Calculated properties

Calculations on monoclinic ordered LaPtSb0.5As0.5 in No. 12 with MACE-MPA-0 (machine-learned potential) yield an atomic volume of 24.5 Å^3/atom.

Calculations on tetragonal LaIrSiP in No. 129 with MACE-MPA-0 (machine-learned potential) yield an atomic volume of 20.0 Å^3/atom.

Calculations on RhAl in Cmme with hybrid DFT (HSE06) yield an atomic volume of 13.7 Å^3/atom.

Calculations on tetragonal intermetallic TiPtHg in No. 129 with MACE-MPA-0 (machine-learned potential) yield an atomic volume of 18.2 Å^3/atom.

With DFT (PBEsol), we obtain for monoclinic CsLiO2Cl in No. 8 an atomic volume of 23.2 Å^3/atom.

Calculations on orthorhombic lithium bismuth antimonide Li9Bi2Sb in No. 71 with DFT (PBEsol) yield an atomic volume of 17.9 Å^3/atom.

With DFT-LDA, we obtain for scheelite-type calcium molybdenum oxide (+1% biaxial strain in the (110) plane) an atomic volume of 12.5 Å^3/atom. As measured, unstrained CaMoO4 (I41/a) has a volume of 12.99 Å³/atom (298 K, diffraction).

Calculations on trigonal intermetallic Ti2VRh9 in No. 164 with MACE-MPA-0 (machine-learned potential) yield an atomic volume of 14.2 Å^3/atom.

With DFT-LDA, we obtain for orthorhombic ordered In0.5Al0.5Sb in No. 31 an atomic volume of 30.9 Å^3/atom.

Calculations on orthorhombic magnesium zirconium titanium oxide MgZrTiO5 in No. 36 with PET-OMat-S+D3(BJ) (machine-learned potential) yield an atomic volume of 12.5 Å^3/atom.

Calculations on monoclinic AgGaP2S6 in No. 5 with optB88-vdW yield an atomic volume of 21.1 Å^3/atom.

Calculations on rhombohedral intermetallic Ag5Sn in No. 155 with HSE12s yield an atomic volume of 18.7 Å^3/atom.